{"compound": "HfTiN₂", "space_group": "P4/mmm, #123", "system": "1 + 1 superlattice", "method": "PBEsol", "mass per unit volume [g/cm³]": 10.08, "mean nearest-neighbour (NN) spacing [Å]": 2.187, "unit-cell edge length a [Å]": 3.095, "c [Å]": 4.375, "mean interatomic distance between hafnium and its 6 nearest neighbouring atoms [Å]": 2.188, "mean interatomic distance between titanium and its 6 nearest neighbouring atoms [Å]": 2.188}
{"compound": "CaCuSe₂", "space_group": "P4/mmm, #123", "method": "PBEsol", "mass per unit volume [g/cm³]": 4.887, "mean nearest-neighbour (NN) spacing [Å]": 2.567, "unit-cell edge length a [Å]": 4.792, "c [Å]": 3.870, "mean bond length between the Se site and its 2 nearest neighbours [Å]": 2.396}
{"compound": "TiNbCN", "space_group": "Pmm2, #25", "method": "r2SCAN", "mass per unit volume [g/cm³]": 6.431, "mean nearest-neighbour (NN) spacing [Å]": 2.205, "unit-cell edge length a [Å]": 2.786, "cell length b [Å]": 2.989, "c [Å]": 5.172, "mean bond length between the Ti site and its 6 nearest neighbours [Å]": 2.213}
{"compound": "WSiAs", "space_group": "P4/nmm", "method": "PBEsol", "mass per unit volume [g/cm³]": 10.43, "mean nearest-neighbour (NN) spacing [Å]": 2.556, "unit-cell edge length a [Å]": 3.455, "c [Å]": 7.650, "mean bond length between the W site and its 9 nearest neighbours [Å]": 2.634}
{"compound": "Ca₂SeO", "space_group": "P4/mmm, #123", "method": "PBEsol", "mass per unit volume [g/cm³]": 3.591, "mean nearest-neighbour (NN) spacing [Å]": 2.724, "mean interatomic distance between oxygen and its 6 nearest neighbouring atoms [Å]": 2.726, "mean interatomic distance between selenium and its 6 nearest neighbouring atoms [Å]": 2.726}
{"compound": "RhPtCuAl₃", "space_group": "P4mm, #99", "method": "PBEsol", "mass per unit volume [g/cm³]": 9.090, "mean nearest-neighbour (NN) spacing [Å]": 2.585, "unit-cell edge length a [Å]": 3.018, "c [Å]": 8.875, "mean bond length between the Cu site and its 8 nearest neighbours [Å]": 2.577}
{"compound": "La₂BiSb", "space_group": "P4/mmm, #123", "method": "PBEsol", "mass per unit volume [g/cm³]": 7.355, "mean nearest-neighbour (NN) spacing [Å]": 3.251, "mean interatomic distance between antimony and its 6 nearest neighbouring atoms [Å]": 3.251, "mean interatomic distance between bismuth and its 6 nearest neighbouring atoms [Å]": 3.251}
{"compound": "LuPd3", "space_group": "Pm-3m", "method": "PBEsol", "mass per unit volume [g/cm³]": 12.66, "mean nearest-neighbour (NN) spacing [Å]": 2.841, "unit-cell edge length a [Å]": 4.018, "mean bond length between the Pd site and its 12 nearest neighbours [Å]": 2.841, "experiment": "a = 4.029 Å (diffraction)"}
{"compound": "Ti2NbCN2", "space_group": "I4mm", "method": "r2SCAN", "mass per unit volume [g/cm³]": 6.230, "mean nearest-neighbour (NN) spacing [Å]": 2.111, "unit-cell edge length a [Å]": 3.055, "c [Å]": 13.06, "mean bond length between the Ti site and its 6 nearest neighbours [Å]": 2.163}
{"compound": "Ti₃ZrN₄", "space_group": "P6̄m2, #187", "method": "PBEsol", "mass per unit volume [g/cm³]": 6.083, "mean nearest-neighbour (NN) spacing [Å]": 2.139, "unit-cell edge length a [Å]": 2.978, "c [Å]": 10.33, "mean bond length between the Ti site and its 6 nearest neighbours [Å]": 2.128}
{"compound": "BaGe₂", "space_group": "P3̄m1, #164", "method": "PBEsol", "mass per unit volume [g/cm³]": 5.815, "mean nearest-neighbour (NN) spacing [Å]": 2.819, "unit-cell edge length a [Å]": 4.217, "c [Å]": 5.239, "mean bond length between the Ba site and its 6 nearest neighbours [Å]": 3.258, "experiment": "BaGe2 (orthorhombic BaSi2 type, Pnma): density = 5.14 g/cm³"}
{"compound": "InAlNSb", "space_group": "R3m, #160", "method": "PBEsol", "mass per unit volume [g/cm³]": 5.408, "mean nearest-neighbour (NN) spacing [Å]": 2.154, "unit-cell edge length a [Å]": 3.878, "c [Å]": 19.64, "mean radius of the first coordination shell around the aluminum site [Å]": 1.860}